{"compound": "Ti3Cr2Na3O10", "space_group": "#10", "method": "r2SCAN+U", "volume per atom [Å³ per atom]": 11.2}
{"compound": "Sn2Li5", "space_group": "#166", "method": "DFT-r2SCAN", "volume per atom [Å³ per atom]": 18.0, "experiment": "volume = 18.37 Å³/atom (diffraction)"}
{"compound": "HfPaTe4", "space_group": "#10", "method": "r2SCAN+rVV10", "volume per atom [Å³ per atom]": 33.7}
{"compound": "SbAs2Te3I3", "space_group": "#12", "method": "r2SCAN+rVV10", "volume per atom [Å³ per atom]": 33.2}
{"compound": "BiPd3Mg4", "space_group": "#123", "method": "DFT-PBE", "volume per atom [Å³ per atom]": 18.4}
{"compound": "CuCe2Si3", "space_group": "#191", "method": "DFT-r2SCAN", "volume per atom [Å³ per atom]": 20.4}
{"compound": "AlYB4", "space_group": "#65", "method": "DFT-r2SCAN", "volume per atom [Å³ per atom]": 10.2}
{"compound": "Li2Ga7", "space_group": "C2/m", "method": "DFT-r2SCAN", "volume per atom [Å³ per atom]": 18.9}